HSE gives InScAu2Si2 (space group No. 187) a computed bandgap energy of 0.00 eV.
DFT-LDA gives ordered Mg0.2Cd0.8S0.6Te0.4 (space group No. 160) (remark: doubtful: the gap is so narrow that the bands may be crossed or inverted) a computed bandgap energy of 0.02 eV.
rMS-RPBEl predicts that ordered Mg0.6Zn0.2Cd0.2 (space group No. 8) has a computed bandgap energy of 0.00 eV.
r2SCAN+D3(BJ) predicts that ordered RhClI1.5Br0.5 (space group No. 1) has a computed bandgap energy of 1.16 eV.
vdW-DF2 predicts that Pt3TeS3Se2 (space group No. 156) has a computed bandgap energy of 0.00 eV.
HSE gives LiLaTe2 (space group P-3m1) a computed bandgap energy of 1.75 eV.
HISS+SOC gives Cs2AgRhCl6 (space group No. 225) (at the lattice parameters of Cs2KRhCl6) a computed bandgap energy of 3.15 eV.
HSE gives Ba2CaNbO6 (space group No. 12) (uniaxially strained by -4.5% along [100]) a computed bandgap energy of 0.00 eV.
Measurements on unstrained AgGaSe2 (I-42d) find a band gap of 1.83 eV (direct). evGW0@r2SCAN predicts that AgGaSe2 (space group No. 115) (uniaxially strained by +1.6% along [110]) has a computed bandgap energy of 0.84 eV.
In experiments on Li2WO4 (R-3), the optical gap is 3.5 eV (indirect allowed Tauc fit, UV-Vis Kubelka-Munk Tauc plot). GGA-PBEsol gives Li2WO4 (space group Fd-3m) a computed bandgap energy of 4.67 eV.
Measurements on unstrained Al (Fm-3m) find a band gap of 0 eV (a metal, no gap). WC gives Al (space group No. 225) (uniaxially strained by -2.4% along [111]) a computed bandgap energy of 0.00 eV.
Experimentally, unstrained BeO (wurtzite, P63mc) has a band gap of 10.6 eV. DD-PBE0 gives beta-BeO (-1.2% isotropic strain within the (001) plane) a computed bandgap energy of 10.83 eV.